crystal  symmetry  system  theory  result  measured
chalcopyrite copper gallium telluride  -  -  an optimally tuned hybrid with spin-orbit coupling  calculated band gap Eg 1.22 eV  band gap = 1.24 eV (at about 300 K)
GeSi2O6  C2, #5  point defect V(Ge)⁰, germanium-rich environment  r2SCAN meta-GGA  E_form 9.10 eV  -
CuFe2V3O12  P-1, #2  -  r2SCAN+U  crystal density 3.71 g/cc; formation energy ΔEcp relative to the most competing phases 48 meV atom⁻¹  -
Ba11Sr4ScO16  I4/mmm, #139  -  r2SCAN0  crystal density 5.85 g/cc; formation energy ΔEcp relative to the most competing phases 95 meV atom⁻¹  -
SrHf5N7  Cmcm, #63  -  r2SCAN meta-GGA  volume per atom 12.8 Å^3/atom  -
α-Bi2O3  P21/c  no spin  r2SCAN meta-GGA  calculated minimum direct energy gap 2.97 eV  Bi2O3 (β, tetragonal, P-421c): band gap = 2.58 eV
HgBeTe2  I-42d  no spin  HSEsol  volume per atom 27.1 Å^3/atom  -
Mg2Ag5Ga3  C2/c, #15  (210) facet  r2SCAN meta-GGA  surface energy γ 0.79 J/m²  -
Cu3Nb2O8  P-1, #2  (001) facet  r2SCAN+rVV10  E_vac − E_VBM 6.94 eV  -
Sr3Pt2Cu  Pnma, #62  -  r2SCAN meta-GGA  bulk modulus 46 GPa  -
HfS3 (hafnium trisulfide)  P21/m, #11  -  HSE06 hybrid DFT  calculated minimum direct energy gap 2.03 eV  HfS3 (monoclinic ZrSe3-type, P21/m): smallest direct gap = 2.3 eV (nanostructure, UV-vis-NIR absorption)
Mo3Ir5  Amm2, #38  (100) facet  the study of adsorption in the RPA (on RPBE's orbitals and structures)  energy of on-top CO relative to the most favourable alternative site in the random-phase approximation -0.18 eV  -